Computed values

GFN1-xTB (tight binding) gives Ge3Si2C (space group P3m1) (+0.5% biaxial strain in the (10-10) plane) (remark: without LO-TO splitting) a highest zone-center phonon frequency of 696 cm⁻¹.

MACE-MPA-0 (machine-learned potential) gives Pb4Mg2S3Se3 (space group C2/m) (remark: without LO-TO splitting) a highest zone-center phonon frequency of 217 cm⁻¹.

rVV10 predicts that TiS2 (space group P63mc) (+2.4% biaxial strain in the (0001) plane) (remark: without LO-TO splitting) has a highest zone-center phonon frequency of 347 cm⁻¹.

LDA predicts that Au2BaP4 (space group I4/mmm) (remark: doubtful: it includes the strain energy of another functional's geometry) has a formation energy of -0.41 eV per atom.

PBEsol predicts that InPdCoSc (space group F-43m) has a volume of 15.8 Å³ per atom.

mBEEF gives AlIn2Se2P2 (space group C2/m) a density of states within about 0.2 eV of the Fermi level of 0.301 states/eV per atom.

PBEsol gives W3Ta (space group Pmm2) a formation energy of 0.09 eV per atom.

PBEsol gives Ti2Ge5C7 (space group R3m) a mean electron effective mass of 0.57 electron masses.

PET-OMAD-S+D3(BJ) (machine-learned potential) predicts that 2H-tin disulfide has a mean lattice thermal conductivity at 300 K of 9.953 W/(m K), a lattice thermal conductivity across the c axis at 300 K of 13.55 W/(m K), a lattice thermal conductivity along the c axis at 300 K of 2.748 W/(m K) and a mean lattice thermal conductivity at 300 K with a single isotope of each element of 10.23 W/(m K). Experiment gives SnS2 (P-3m1) a thermal conductivity of 3.45 W/(m K) (nanostructure, 16 nm, in the basal plane, 295 K, microfabricated thermoelectric measurement platform).

MACE-MPA-0 (machine-learned potential) gives WHfO4 (space group I41md) a bulk modulus of 207 GPa.

r2SCAN predicts that VTl3Se2S2 (space group Fmm2) has a formation energy of -0.71 eV per atom.

PBEsol predicts that Ga2Al2PN3 (space group Pmm2) has an elastic Debye temperature of 616.5 K.

r2SCAN gives HfGa2ZnN4 (space group I-42m) a mean electron effective mass of 0.36 electron masses.

PBEsol gives BiRbO2 (space group C2/c) a static dielectric constant of 12.1.

PBEsol gives AlGaCdSc (space group Pmmm) a volume of 18.0 Å³ per atom.

PBEsol gives GaIn3NP2As (space group Pm) a volume of 21.7 Å³ per atom.